Simulation summary

LDA gives tetragonal TlCuS (P4/nmm) a lowest zone-centre optic mode frequency (negative when imaginary) of 35.89 cm^-1.
BEEF-vdW gives tetragonal Hf2WPd (P4/mmm) a lowest zone-centre optic mode frequency (negative when imaginary) of 92.89 cm^-1.
r2SCAN gives cubic Hf4Au4InGa3 (P-43m) a lowest zone-centre optic mode frequency (negative when imaginary) of 82.78 cm^-1.
GFN1-xTB (tight binding) gives Pd7Cu (Fm-3m) a lowest zone-centre optic mode frequency (negative when imaginary) of 79.47 cm^-1.
EAM (force field) gives orthorhombic TaWCo4 (Cmmm) (remark: doubtful: it relaxed to a cell whose proportions differ from the given one's by over 8%) a lowest zone-centre optic mode frequency (negative when imaginary) of 16.62 cm^-1.
PBEsol predicts that tetragonal CuGaO2 (I-42d) has a lowest zone-centre optic mode frequency (negative when imaginary) of -75.24 cm^-1.
PET-OMat-S (machine-learned potential) predicts that Ag10InSn (C2/m) (+1.5% biaxial strain in the (001) plane) has a lowest zone-centre optic mode frequency (negative when imaginary) of 46.00 cm^-1.
PET-MAD-S 1.6+D3(BJ) (machine-learned potential) predicts that monoclinic AsSeCl (C2/m) (at 1 GPa) has a lowest zone-centre optic mode frequency (negative when imaginary) of 60.44 cm^-1.
PBEsol gives tetragonal Cu2ZnZrSe4 (I-42m) a lowest zone-centre optic mode frequency (negative when imaginary) of 44.49 cm^-1.
LDA predicts that monoclinic Ge2S3 (C2/m) has a lowest zone-centre optic mode frequency (negative when imaginary) of 71.52 cm^-1.
PET-MAD-S 1.6 (machine-learned potential) gives trigonal AlGa3N2As2 (P3m1) a lowest zone-centre optic mode frequency (negative when imaginary) of 58.03 cm^-1.
PBEsol predicts that tetragonal B3N2P (I-4m2) (at 3 GPa) has a lowest zone-centre optic mode frequency (negative when imaginary) of 349.4 cm^-1.
PBEsol predicts that tetragonal TiNbWAl (P4mm) (at 5 GPa) has a lowest zone-centre optic mode frequency (negative when imaginary) of 162.7 cm^-1.
r2SCAN gives ZnTe (+1.6% uniaxial strain along [111], other dimensions held) a lowest zone-centre optic mode frequency (negative when imaginary) of 168.8 cm^-1, a one-third of the trace of the high-frequency dielectric tensor of 7.880 and a direction-averaged n(0) of 2.807. Measurements on unstrained ZnTe (F-43m) find an electronic permittivity of 7.28. Measurements on unstrained ZnTe (zincblende, F-43m) find a refractive index of 2.8 (at 1030 nm).
r2SCAN gives tetragonal Tl2CdZnF6 (P4/mmm) (+2.4% biaxial strain in the (001) plane, other dimensions held) a lowest zone-centre optic mode frequency (negative when imaginary) of -35.92 cm^-1, a one-third of the trace of the high-frequency dielectric tensor of 3.074, a direction-averaged n(0) of 1.753 and an optical anisotropy Δn (n_e − n_o) of 0.008.
PET-MAD-S 1.6 (machine-learned potential) predicts that tetragonal In4NPAs2 (P-42m) has a lowest zone-centre optic mode frequency (negative when imaginary) of 62.27 cm^-1.